formula & space group & system & lab value & theory & remark & result \\
\hline
AlB2-type TiB2 & P6/mmm & - & - & DFT-PBEsol & - & reflectivity R(λ = 589 nm) 56.48 %; absorption index k at 589 nm 3.445; refractive index n (λ = 193 nm) 1.841; absorption index k at 193 nm 1.960 \\
HfVO$_4$ & C2/m & +2.4% (001) biaxial strain & - & DFT-r2SCAN & - & largest single-site spin moment (m$_{max}$) 1.022 Bohr magnetons; energy relative to the unstrained structure 13.58 meV/atom; half-trace of the in-plane stress tensor (compression negative) 7.051 GPa \\
diiron carbide (Fe$_2$C) & I4/mcm & external pressure of 12 GPa & - & DFT-PBEsol & - & average volume per atom 8.1 Å³/atom \\
Fe2Mn & C2/m & +1.5% uniaxial strain along [010] & - & DFT-r2SCAN & - & average DOS within approximately ±0.4 eV of the Fermi level 0.884 states/eV per atom; largest single-site spin moment (m$_{max}$) 2.299 Bohr magnetons \\
VRe$_2$ & Fd-3m & - & - & BLYP & - & average DOS within approximately ±0.2 eV of the Fermi level 0.984 states/eV per atom; spin polarisation in the vicinity of the Fermi level -11.34 %; largest single-site spin moment (m$_{max}$) 1.461 Bohr magnetons \\
NiRu & Pm-3m & - & - & mBEEF & - & formation energy 0.29 eV atom⁻¹ \\
RaN$_2$ & C2/c & +0.75% (010) biaxial strain & - & PET-MAD-S 1.6 (machine-learned potential) & - & average volume per atom 20.6 Å³/atom \\
Cs$_3$RbBr$_4$ & Im-3m & - & - & PET-MAD-S 1.6 (machine-learned potential) & without LO-TO splitting & top zone-centre optical mode 91 cm⁻¹ \\
SnSiS2Se2 & C2/m & - & - & DFT (LDA) & doubtful: it includes the strain energy of another functional's geometry & formation energy -0.47 eV atom⁻¹ \\
Ce2N2Cl5 & Cmmm & at 2 GPa & - & MACE-MPA-0 (machine-learned potential) & - & average volume per atom 27.6 Å³/atom \\
RbAmO$_2$F$_2$ & R-3m & +2.25% (11-20) biaxial strain & - & DFT-r2SCAN & - & magnetization M 0.67 Bohr magnetons per atom \\
CaLu$_2$O$_4$ & Fd-3m & - & CaLu2O4 (Pnma): volume = 13.29 Å³/atom (diffraction) & DFT-PBEsol & - & average volume per atom 14.8 Å³/atom \\
ZrPtSSe$_3$ & Cm & - & - & r2SCAN+D3(BJ) & - & average volume per atom 22.6 Å³/atom \\
PdF2 & Pa-3 & - & - & DFT-HSE06 & - & computed band gap E$_g$ 0.00 eV \\
LaY3Si4 & Cm & Cm order with 44% unlike pairs & - & PET-OMAD-S (machine-learned potential) & - & average volume per atom 22.0 Å³/atom \\
Hf$_3$Zr$_3$CoSb$_2$ & P-62m & - & - & HSE03+SOC & - & computed band gap E$_g$ 0.00 eV \\
RbAu2PSe4 & I222 & - & - & DFT-HSE06 & - & unit cell dimension a 6.437 angstrom; b-axis length 8.527 angstrom; unit-cell edge length c 9.014 angstrom; density 5.546 g/cm^3; average nearest-neighbor distance ⟨d$_{NN}$⟩ 2.464 angstrom; min. Se–1NN distance 2.233 angstrom \\
caesium hexafluoromanganate(IV) (Cs$_2$MnF$_6$) & P-3m1 & +2% (0001) biaxial strain & - & PET-OMat-S (machine-learned potential) & - & energy relative to the unstrained structure 2.029 meV/atom; half-trace of the in-plane stress tensor (compression negative) 0.865 GPa \\
TaPd & P4/nmm & uniaxial strain ∥ [100]: +1% & - & DFT-PBEsol & - & average volume per atom 16.1 Å³/atom \\
Sc$_3$GaAl$_4$N$_8$ & Cm & - & - & r2SCAN+rVV10 & doubtful: it includes the strain energy of another functional's geometry & formation energy -1.61 eV atom⁻¹ \\
Na3K3Zn2NiO6 & P31m & - & - & DFT-r2SCAN & - & density 2.581 g/cm^3; average nearest-neighbor distance ⟨d$_{NN}$⟩ 2.046 angstrom; unit cell dimension a 5.931 angstrom; unit-cell edge length c 9.962 angstrom; mean distance between the potassium site and the 3 closest atoms 2.403 angstrom \\
Mo4S3SeTe4 & P3m1 & +3% biaxial strain in the (0001) plane & - & rev-vdW-DF2 & - & average volume per atom 22.6 Å³/atom \\
TiCoPtAl & Pmma & uniaxial strain ∥ [010]: -0.75% & - & DFT-r2SCAN & - & average volume per atom 13.7 Å³/atom \\
LaYAl$_2$ & Fm-3m & - & - & PET-OMat-S (machine-learned potential) & - & bulk elastic modulus 56 GPa \\